When orthorhombic Hf3ZrCN3 (space group Pmmm, orthorhombic) is calculated with MACE-MPA-0 (machine-learned potential), the bulk modulus is 285 GPa.

When tetragonal TbNbSi (space group P4/nmm, tetragonal) is calculated with PET-OMat-S (machine-learned potential), the bulk modulus is 93 GPa.

We ran r2SCAN+D3(BJ) on trigonal PtSnTe3S (space group P3m1, trigonal) and found that its C33 is 28.38 GPa, its C44 is 9.05 GPa and its ν_VRH is 0.334.

When Na3TeF (space group Pm-3m) (at 2 GPa) is calculated with r²SCAN, the ε(0) is 8.1.

We ran LDA on NaTaF6 (space group Fm-3m) and found that its modulus of rigidity (Hill average) is 10.91 GPa, its VRH Young's modulus is 29.49 GPa, its C11 is 88.99 GPa, its C12 is 5.26 GPa and its C44 is 2.30 GPa.

We ran PET-MAD-S 1.6 (machine-learned potential) on tetragonal B3N2Sb (space group P-4m2, tetragonal) and found that its formation energy from the elements is -0.10 eV per atom.

When rhombohedral K4ZnSb2 (space group R-3m, rhombohedral) (under biaxial strain of +1% in the (10-10) plane) is calculated with r²SCAN, the lowest optical-branch frequency at the BZ center (negative for an imaginary mode) is 26.92 cm-1.

When orthorhombic FeRuPt4 (space group Cmmm, orthorhombic) is calculated with PBEsol, the V/N is 14.2 Å³/atom.

When rhombohedral BaSrPdGa (space group R3m, rhombohedral) is calculated with vdW-DF (remark: doubtful: it relaxed to a cell whose proportions differ from the given one's by over 8%), the density of states N(E) averaged over approximately EF ± 0.2 eV is 0.922 states/eV per atom and the Fermi-surface average of vF is 3.375 10⁵ m/s.

We ran PBEsol on CuAu-ordered CuAlSe2 and found that its V/N is 21.3 Å³/atom. Measurements on CuAlSe2 (I-42d) find a volume of 21.54 Å³/atom (diffraction).

We ran HISS on orthorhombic BaInZnGa2 (space group F222, orthorhombic) and found that its calculated band-gap energy is 0.00 eV.

When Nb3Ni2 (space group I4/mmm) is calculated with HSE06 (remark: without LO-TO splitting), the ω_max(Γ) is 238 cm-1.

When tetragonal Cu2InGaSe4 (space group I-4, tetragonal) is calculated with PBE0, the calculated band-gap energy is 1.74 eV.

We ran PBEsol on rhombohedral Cd2STe (space group R3m, rhombohedral) (remark: without LO-TO splitting) and found that its ω_max(Γ) is 282 cm-1.

We ran PBEsol on rhombohedral Pb2Hg2Se3Te (space group R3m, rhombohedral) (remark: without LO-TO splitting) and found that its ω_max(Γ) is 167 cm-1.

When tetragonal MgTaCo2 (space group P4/mmm, tetragonal) (under biaxial strain of +1.6% in the (001) plane) is calculated with LDA, the net magnetic moment μ is 0.07 μ_B/atom.